Simulation summary

| Compound | Symmetry | Case | Method | Remark | Result | expt. |
|---|---|---|---|---|---|---|
| Nb2FePt3 | R-3m, rhombohedral | - | LDA | not the ground state | calculated E_gap 0.0 eV | - |
| Ta5TiC6 | Pmmm | - | PET-MAD-S 1.6 (machine-learned potential) | - | modulus of rigidity (Hill average) 152.6 GPa; isotropic Young's modulus in the Voigt–Reuss–Hill (VRH) scheme 381.3 GPa | Ta5TiC6 (alloy, Fm-3m): Young's modulus 544 GPa |
| TiVF6Cl2 | Fm-3m | - | PBE | doubtful | D(E) averaged from about 0.2 eV below to about 0.2 eV above EF 1.216 states/eV per atom; spin polarization ratio near the Fermi energy 99.72 % | - |
| CdAlS2Cl | P2/m | at 1.5 GPa | LDA | - | calculated E_gap 1.3 eV | - |
| HgGa5 | P-6m2, hexagonal | - | PET-MAD-S 1.6 (machine-learned potential) | - | ΔEf 0.2 eV atom⁻¹ | - |
| HfMo3N4 | P-3m1 | -4.5% biaxial strain in the (0001) plane | LDA+SOC | - | D(E) averaged from about 0.2 eV below to about 0.2 eV above EF 0.347 states/eV per atom | - |
| Y3C2Br | P-3m1, trigonal | +1.5% biaxial (0001) strain at constant perpendicular cell length | LDA | without LO-TO splitting | top zone-centre optical mode 532 cm^-1 | - |
| PbZn4S5 | R3m, rhombohedral | - | SevenNet-0 (machine-learned potential) | without LO-TO splitting | top zone-centre optical mode 314 cm^-1 | - |
| In2Ga2Al3Sb7 | I-4m2, tetragonal | - | PBEsol | - | ΔEf -0.1 eV atom⁻¹ | - |
| A-type yttria | - | ε_biax = -0.5% in the (0001) plane | revPBE | - | calculated E_gap 4.2 eV | unstrained Y2O3 (cubic, Ia-3): band gap 5.6 eV |
| rhodochrosite (manganese(II) carbonate) | - | ε_biax = -1.5% in the (10-10) plane | SCAN | - | calculated minimum direct band gap 3.273 eV | - |
| GaAlNAs | Cm, monoclinic | Cm-ordered, unlike-pair fraction 50% | PBE | - | D(E) averaged from about 0.4 eV below to about 0.4 eV above EF 0.057 states/eV per atom | - |
| Cu2InAlO4 | C2/m, monoclinic | - | HSEsol | - | calculated E_gap 2.4 eV | - |
| SbNiS3 | C2/m, monoclinic | - | LDA | - | D(E) averaged from about 0.2 eV below to about 0.2 eV above EF 0.549 states/eV per atom | - |
| RhTa3O8 | P2/m, monoclinic | - | MACE-MPA-0 (machine-learned potential) | - | ΔEf -2.5 eV atom⁻¹ | - |
| HfTiSi2 | Pmc21 | -3% uniaxial strain along [010], other dimensions held | PBE | - | calculated E_gap 0.0 eV | - |